Computed values

perovskite CsCdF3 by DFT (PBE) => theoretical minimum direct energy gap 4.219 eV
Cs2PbGeBr6 in Fm-3m, using the Cs2PbGeCl6 cell parameters by HSE06 hybrid DFT => theoretical minimum direct energy gap 0.596 eV
PtS2 in P63mc, on the lattice of SnS2 by DFT-LDA => theoretical minimum direct energy gap 1.077 eV
InBNP in P3m1, biaxially strained by -0.8% in the (0001) plane by HSE06 hybrid DFT => theoretical minimum direct energy gap 0.688 eV
SnCdO2 in P4mm, at a pressure of 3 GPa by PBE+D3(BJ) => theoretical minimum direct energy gap 1.027 eV
InScO3 in R32, +2.25% shear strain between [1-100] and [0001] by DFT-LDA => theoretical minimum direct energy gap 3.097 eV
Li2TaNbO6 in R3, ε_[0001] = +3%, uniaxial by HSE06@PBE => theoretical minimum direct energy gap 5.451 eV
LiNbO3-type LiTaO3 by GW (G0W0 from PBEsol) => theoretical minimum direct energy gap 5.538 eV; vs expt.: smallest direct gap 4.9 eV (298 K)
Ga2Al2PAs3 in Cm, -1% uniaxial strain along [100] by HSE06@PBE => theoretical minimum direct energy gap 1.754 eV
Na3PS4 in P-421c, at 3 GPa by HSE06@PBE => theoretical minimum direct energy gap 3.078 eV; vs expt.: Na3PS4 (P-421c) at ambient pressure: band gap 4.05 eV (powder, UV-vis diffuse reflectance)
TlInSSe in R3m by r2SCAN meta-GGA => theoretical minimum direct energy gap 1.207 eV
Li2YBiS4 in C2/m by revPBE => theoretical minimum direct energy gap 2.507 eV
HfZrTi2O8 in P2, ε_[010] = +0.5%, uniaxial by r2SCAN meta-GGA => theoretical minimum direct energy gap 3.547 eV
NaMgP in P63mc, biaxially strained by +2.25% in the (0001) plane by HSE06@PBE => theoretical minimum direct energy gap 1.685 eV
KNbO3 in Amm2 by GW (G0W0 from PBEsol) => theoretical minimum direct energy gap 4.384 eV
ScAlB2N4 in Pm, -3% uniaxial deformation along [001], cell otherwise fixed by r2SCAN0 => theoretical minimum direct energy gap 4.519 eV
MgZn4O5 in Imm2, -1.2% uniaxial strain along [010] by GLLB-SC => theoretical minimum direct energy gap 2.864 eV; vs expt.: Zn0.8Mg0.2O (alloy, Fm-3m): smallest direct gap 4.73 eV (film, abstract says band gap)
β-Ge3N4, ε_[1-100] = +1%, uniaxial by optB88-vdW => theoretical minimum direct energy gap 2.092 eV
Pb2SeTe in R-3m, biaxially strained by -1% in the (0001) plane by PBEsol0 => theoretical minimum direct energy gap 1.495 eV; vs expt.: unstrained PbSe0.5Te0.5 (alloy, Fm-3m): band gap 0.3 eV (300 K, optical gap)
GeS, sheet, -0.5% biaxial strain in its plane by DFT (PBE) => theoretical minimum direct energy gap 1.835 eV
Ca2TiSnO6 in P4/mmm by SCAN => theoretical minimum direct energy gap 3.529 eV
normal spinel Mg2TiO4 by optB88-vdW => theoretical minimum direct energy gap 4.449 eV
CsAg2I3 in Cmcm by HSE06@PBE => theoretical minimum direct energy gap 3.325 eV
Ga2TeS in P-6m2, -0.75% biaxial strain in the (0001) plane by HSE06 hybrid DFT => theoretical minimum direct energy gap 0.692 eV
CdHgSe2 in P-4m2, biaxially strained by -1.5% in the (001) plane by PBE0 => theoretical minimum direct energy gap 0.896 eV
Hf2ZrTiO8 in Cmmm, biaxially strained by -1.2% in the (010) plane by HSEsol => theoretical minimum direct energy gap 4.331 eV
AlN in Fm-3m by GW (G0W0 from PBE) => theoretical minimum direct energy gap 7.124 eV; vs expt.: AlN (F-43m): smallest direct gap 5.93 eV (film, spectroscopic ellipsometry)
Sr3SnSe in P3m1, using the Sr3GeSe cell parameters by r2SCAN meta-GGA => theoretical minimum direct energy gap 0.776 eV
Pb2HfTiO6 in P4mm, biaxially strained by +2% in the (001) plane by B3LYP => theoretical minimum direct energy gap 4.457 eV
YLuAl2O6 in P-3m1, biaxially strained by +0.8% in the (0001) plane by PW91 => theoretical minimum direct energy gap 3.838 eV
Hg2WO4 in C2/c by DFT (PBEsol) => theoretical minimum direct energy gap 1.720 eV
α-CsCl by r2SCAN meta-GGA => theoretical minimum direct energy gap 5.865 eV; vs expt.: band gap 8.3 eV